DFT results

Hf2ZrS6 in C2/m; r²SCAN+D3(BJ)-ATM; average volume per atom: 22.7 Å^3/atom
Ag2Sn3 in P-3m1; GGA-PBE; average volume per atom: 25.3 Å^3/atom
Nb3CP2 in R32; BLYP; formation energy per atom: -0.47 eV atom⁻¹
LiGaO2 in P3m1; LDA; calculated smallest direct gap: 0.628 eV; vs experimental value: LiGaO2 (Pna21): band gap 5.2 eV
K5NBr2 in P4/mmm, lattice parameters set to K5NI2 values; GGA-PBE; calculated energy gap: 0.00 eV
C2Si3 in R3m; GGA-PBE; formation energy per atom: 0.45 eV atom⁻¹
SnGeBi4Te8, sheet, -1% uniaxial strain along a shortest lattice vector; HSE; calculated smallest direct gap: 1.238 eV
ordered Ge0.75Si1.25C in P3m1, at 1.5 gigapascals; GGA-PBE; DOS near E_F (about ±0.4 eV): 0.228 states/eV per atom
ordered Si3.5Ge0.5C3 in R3m, at 4 gigapascals; GFN1-xTB (tight binding); average volume per atom: 12.6 Å^3/atom
SnGeSi2O8 in Cmm2; r²SCAN; hole conductivity effective mass (directional harmonic mean): 1.394 mₑ
TaN in P63/mmc; GGA-PBEsol; D_calc: 15.29 g/cm³; mean nearest-neighbor separation: 2.220 Å; length of lattice vector a: 2.888 Å; lattice parameter c: 5.860 Å; shortest Ta–X distance (X any atom): 2.220 Å; vs experimental value: a = 3.048, c = 4.918 Å (diffraction); TaN (hexagonal): density 13.7 g/cm³ (298 K)
γ-MgH2, starting space group Pbcn; r²SCAN; length of lattice vector a: 4.475 Å; cell length b: 5.403 Å; lattice parameter c: 4.904 Å; D_calc: 1.474 g/cm³; mean nearest-neighbor separation: 1.908 Å; shortest Mg–X distance (X any atom): 1.908 Å; vs experimental value: a = 4.521, b = 5.438, c = 4.934 Å (295 K, powder diffraction, on the paper's own axes); MgH2 (tetragonal, P42/mnm): density 1.45 g/cm³ (298 K)